B1 hafnium(III) nitride; rev-vdW-DF2; cell volume per atom 11.5 Å^3/atom [observed: volume = 11.53 Å³/atom (diffraction)]
orthorhombic SiPI (Ima2); PBE+D3(BJ); computed min. direct gap 0.831 eV